{"formula": "sulphur (S)", "sg": "#58", "xc": "evGW0@r2SCAN", "calculated direct band gap [eV]": 4.025}
{"formula": "CsCl-type caesium bromide", "sg": "#221", "case": "-0.8% biaxial strain in the (110) plane", "measured": "unstrained CsBr (Pm-3m): band gap 7.3 eV", "xc": "DFT-PBEsol", "calculated direct band gap [eV]": 4.458}
{"formula": "Na2SiSe3", "sg": "#36", "case": "+1% biaxial strain in the (001) plane", "xc": "DFT-HSE06", "calculated direct band gap [eV]": 3.382, "hole eff. mass (directional harmonic avg.) [m_0]": 1.002, "strain energy [meV atom⁻¹]": 0.582, "average in-plane stress (tensile positive) [GPa]": 0.526}
{"formula": "K2HfCu2S4", "sg": "#12", "xc": "r2SCANh", "calculated direct band gap [eV]": 0.984}
{"formula": "HfSe3", "sg": "Cmcm", "case": "+0.5% biaxial strain in the (010) plane", "xc": "HSE03", "calculated direct band gap [eV]": 1.062}
{"formula": "CSe2", "sg": "Cmce", "xc": "DFT-HSE06", "calculated direct band gap [eV]": 2.813}
{"formula": "K2Li2HfTe4", "sg": "C2/m", "xc": "rev-vdW-DF2", "calculated direct band gap [eV]": 0.469}
{"formula": "C18H4F4N4S4", "sg": "#2", "xc": "vdW-DF-cx", "calculated direct band gap [eV]": 1.541}
{"formula": "BaCaMg4Sb4", "sg": "#65", "xc": "DFT-HSE06", "calculated direct band gap [eV]": 0.836}
{"formula": "Na6CdS4", "sg": "#186", "measured": "band gap 2.92 eV (diffuse reflectance)", "xc": "DFT-r2SCAN", "calculated direct band gap [eV]": 2.588}
{"formula": "ordered ZnS0.25Se0.75", "sg": "#31", "xc": "DFT-r2SCAN", "calculated direct band gap [eV]": 2.116}
{"formula": "Pb2ZnSnS4", "sg": "#166", "case": "on the lattice of Pb2CdSnS4", "xc": "GW (G0W0@r2SCAN)", "calculated direct band gap [eV]": 0.641}
{"formula": "C5H3BrN2O2", "sg": "P1", "case": "at 4 GPa", "xc": "DD-r2SCANH+SOC", "calculated direct band gap [eV]": 4.204, "median photon energy of the optical transitions [eV]": 9.466}
{"formula": "Cd4SSe2Te", "sg": "#115", "case": "+1% uniaxial strain along [001]", "xc": "TASK", "calculated direct band gap [eV]": 1.767}
{"formula": "PtN2", "sg": "Pa-3", "case": "-1% biaxial strain in the (111) plane", "xc": "DFT (LDA)", "calculated direct band gap [eV]": 1.868}
{"formula": "FrAg2CuTe2", "sg": "C2/m", "case": "on the lattice of FrAg2CuSe2", "xc": "DD-RSH-CAM", "calculated direct band gap [eV]": 3.409}